Q: What does r2SCAN+rVV10 give for LiSb$_4$Se$_7$ (space group P$\bar{3}$m1)?
A: The incompressibility is 37 GPa.

Task: estimate the r2SCAN+U result for BaMn2Si2O7 (space group C2/c).
Answer: incompressibility 67 GPa

Q: What does r2SCAN+rVV10 give for Gd$_4$Al$_4$O$_{11}$ (space group Pm)?
A: The incompressibility is 186 GPa.

Q: What does r2SCAN give for ε-Bi$_2$O$_3$?
A: The incompressibility is 28 GPa.
In the lab, Bi2O3 (alpha, monoclinic, P21/c) shows a bulk modulus of 85.4 GPa (powder, 300 K, high-pressure synchrotron XRD).

Q: What does r2SCAN give for CaTh$_4$Bi$_5$ (space group Immm)?
A: The incompressibility is 65 GPa.

Q: What does r2SCAN give for CaCoC (space group P4$_2$/mmc)?
A: The incompressibility is 88 GPa.

Q: What does r2SCAN+D4 give for Ta4SeS (space group P4mm)?
A: The incompressibility is 83 GPa.

Q: What does r2SCAN+rVV10 give for AgIn$_2$AsTe$_2$ (space group I$\bar{4}$m2)?
A: The incompressibility is 49 GPa.

Task: estimate the r2SCAN+rVV10 result for TlLaS$_2$ (space group R$\bar{3}$m).
Answer: incompressibility 46 GPa

Task: estimate the r2SCAN+rVV10 result for CuPtTe4 (space group P2/m).
Answer: incompressibility 52 GPa

Task: estimate the r2SCAN result for BaBe$_2$N$_2$ (space group I4/mcm).
Answer: incompressibility 105 GPa

Q: What does r2SCAN give for Sc5AsTe5 (space group C2/m)?
A: The incompressibility is 59 GPa.

Task: estimate the r2SCAN+rVV10 result for ordered Ge$_{0.75}$Si$_{0.25}$Te (space group R3m).
Answer: incompressibility 37 GPa

Q: What does r2SCAN give for PuVSi$_3$ (space group P6$_3$/mmc)?
A: The incompressibility is 121 GPa.

Q: What does r2SCAN give for SrPtGe2 (space group Immm)?
A: The incompressibility is 90 GPa.

Task: estimate the r2SCAN result for NiAl$_2$ (space group Fm$\bar{3}$m).
Answer: incompressibility 123 GPa

Q: What does r2SCAN+rVV10 give for Pt2ZnGa (space group P4/mmm)?
A: The incompressibility is 209 GPa.

Q: What does r2SCAN+rVV10 give for Bi$_{10}$Se$_3$ (space group R$\bar{3}$m)?
A: The incompressibility is 37 GPa.

Task: estimate the LDA result for LaSbTe (space group P4/nmm).
Answer: incompressibility 65 GPa

Task: estimate the r2SCAN+U result for CaV$_4$O$_9$ (space group P4/n).
Answer: incompressibility 65 GPa

Q: What does r2SCAN give for Sr$_{14}$Sn$_3$As$_{12}$ (space group R3)?
A: The incompressibility is 40 GPa.

Task: estimate the r2SCAN result for Ba3NiO4 (space group R-3c).
Answer: incompressibility 79 GPa

Q: What does r2SCAN give for Ta$_2$NbPt$_3$ (space group Pmma)?
A: The incompressibility is 260 GPa.

Task: estimate the r2SCAN+rVV10 result for CdSbP (space group C2).
Answer: incompressibility 41 GPa